When WZnAl2 (I4/mmm, no. 139) is calculated with hybrid DFT (HSE06), the bulk modulus is 163 GPa.
We ran hybrid DFT (HSE06) on Fe2Al3Ga (C2, no. 5) (+0.5% biaxial strain in the (001) plane) and found that its V/N is 12.5 Å^3/atom.
We ran HSEsol on NbIr2 (I4/mmm, no. 139) and found that its density of states within about 0.2 eV of the Fermi energy is 1.048 states/eV per atom and its Fermi velocity averaged over the Fermi surface is 3.249 10⁵ m/s.
We ran PBEsol+U on CuAgB2S4 (I-4, no. 82) (+1.2% biaxial strain in the (100) plane) and found that its theoretical bandgap is 1.98 eV.
We ran DFT-PBEsol on BaSrAl4 (F-43m, no. 216) and found that its density of states within about 0.2 eV of the Fermi energy is 0.542 states/eV per atom, its unscreened plasma energy averaged over polarisation directions is 4.725 eV and its directionally averaged resistivity–mean free path product is 14.37 10⁻¹⁶ Ω m².
We ran r²SCAN+D3(BJ) on Li3RhO4 (Cmmm, no. 65) and found that its magnetic moment is 0.00 μ_B/atom.
We ran PET-MAD-S 1.6 (machine-learned potential) on Mg2Cu3Zn3 (Amm2, no. 38) and found that its V/N is 14.2 Å^3/atom.
We ran LDA (VWN) on Mn2Au3Cu (P4/mmm) and found that its magnetic moment is 0.00 μ_B/atom.
We ran PET-OMat-S (machine-learned potential) on In5PAs2Sb2 (C2/m, no. 12) (remark: without LO-TO splitting) and found that its highest-frequency Γ mode without LO–TO splitting is 193 cm⁻¹.
We ran hybrid DFT (HSE06) on Ag2GaBSe3S (P1, no. 1) and found that its conduction-band effective mass is 0.16 m0.
We ran OFR2 on VNi (P21/m) (-1.6% uniaxial strain along [010]) and found that its density of states within about 0.2 eV of the Fermi energy is 1.211 states/eV per atom, its Fermi velocity averaged over the Fermi surface is 2.514 10⁵ m/s, its E(ε) − E(0) is 3.072 meV per atom and its uniaxial stress (tension positive) is -5.030 GPa.
When MgCdSSe (P3m1) (at 2 GPa) is calculated with DFT (r2SCAN), the V/N is 24.9 Å^3/atom.
When CsHF (C2/m, no. 12) (+0.75% uniaxial strain along [100]) is calculated with PET-OMAD-S (machine-learned potential), the V/N is 22.7 Å^3/atom.
We ran WC on MgSc2Al (Fm-3m, no. 225) and found that its V/N is 20.3 Å^3/atom.
We ran DFT-PBEsol on Mo2PtNi (P4/mmm, no. 123) and found that its bulk modulus is 281 GPa.
We ran DFT (r2SCAN) on β-moly disilicide (+1.8% shear strain between [1-100] and [0001]) and found that its average nearest-neighbor distance is 2.546 angstrom, its shortest Si nearest-neighbour distance is 2.537 angstrom and its maximum distance from Si to its first-shell neighbors is 2.678 angstrom.
Measurements on MgTe (F-43m) find a band gap of 3.6 eV. When zinc-blende magnesium telluride is calculated with DD-RSH-CAM, the theoretical bandgap is 3.84 eV.
When RbKSSe (P3m1) is calculated with hybrid DFT (HSE06), the highest Γ-point phonon frequency of the simulation cell is 373.9 cm⁻¹.
When PbCd2ZnSe4 (Pm) (-1.2% biaxial strain in the (001) plane) is calculated with hybrid DFT (HSE06), the unit-cell parameter a is 7.351 angstrom, the lattice parameter b is 4.213 angstrom, the c-axis lattice parameter is 7.430 angstrom, the mass per unit volume is 5.915 g/cm^3, the average nearest-neighbor distance is 2.588 angstrom and the shortest Zn nearest-neighbour distance is 2.454 angstrom.
When LiScSTe (Cc, no. 9) is calculated with SevenNet-l3i5 (machine-learned potential) (remark: without LO-TO splitting), the highest-frequency Γ mode without LO–TO splitting is 320 cm⁻¹.
In the lab, unstrained Ba2LaRuO6 (P-1) shows an ordered moment of 1.96 μB (powder, for Ru, neutron diffraction). We ran r²SCAN+rVV10 on Ba2LaRuO6 (R-3, no. 148) (-1.5% biaxial strain in the (0001) plane) (remark: not the ground state) and found that its largest local magnetic moment (spin contribution) is 2.084 μ_B.
When NaIn2GaI4 (P2/m) (-1.5% uniaxial strain along [001]) is calculated with DFT-PBEsol, the V/N is 36.2 Å^3/atom.
We ran MACE-MPA-0 (machine-learned potential) on AgTlSe2 (R-3m) and found that its heat of formation is -0.16 eV/atom.
When LiPtGa (P6_3/mmc, no. 194) (on the lattice of ZrPtGa) is calculated with hybrid DFT (HSE06), the wavenumber of the lowest-lying optical phonon at the Brillouin zone centre (negative if imaginary) is -81.23 cm⁻¹.
When HfZr2Co3Zn3In3 (Imm2, no. 44) is calculated with DFT (r2SCAN), the wavenumber of the lowest-lying optical phonon at the Brillouin zone centre (negative if imaginary) is 49.21 cm⁻¹.
When WC-type ZrS (P-6m2) (+2% biaxial strain in the (10-10) plane) is calculated with PET-OMAD-S (machine-learned potential), the E(ε) − E(0) is 11.91 meV per atom and the average in-plane normal stress (+ tensile, − compressive) is 5.455 GPa.
Experimentally, LaAlO3 (perovskite, R-3c) has a band gap of 5.6 eV. We ran BEEF-vdW on lanthanum aluminium oxide (Imma, no. 74) and found that its theoretical direct band gap is 3.990 eV.
We ran DFT-PBEsol on SrGa2SiN4 (I-42m, no. 121) and found that its bulk modulus is 147 GPa.
We ran hybrid DFT (HSE06) on tristrontium dinitride (P-3m1, no. 164) and found that its density of states within about 0.2 eV of the Fermi energy is 0.498 states/eV per atom.
When HfMoSn2S8 (C2/m, no. 12) (+1.5% biaxial strain in the (010) plane, other dimensions held) is calculated with DFT (r2SCAN), the average nearest-neighbor distance is 2.493 angstrom, the shortest Sn nearest-neighbour distance is 2.586 angstrom and the maximum distance from Sn to its first-shell neighbors is 2.628 angstrom.
When Mn2SiSe4 (Cmmm, no. 65) is calculated with r²SCAN+rVV10, the V/N is 21.1 Å^3/atom.
When AgBGeO4 (I-4, no. 82) is calculated with DFT (r2SCAN), the conduction-band effective mass is 0.41 m0.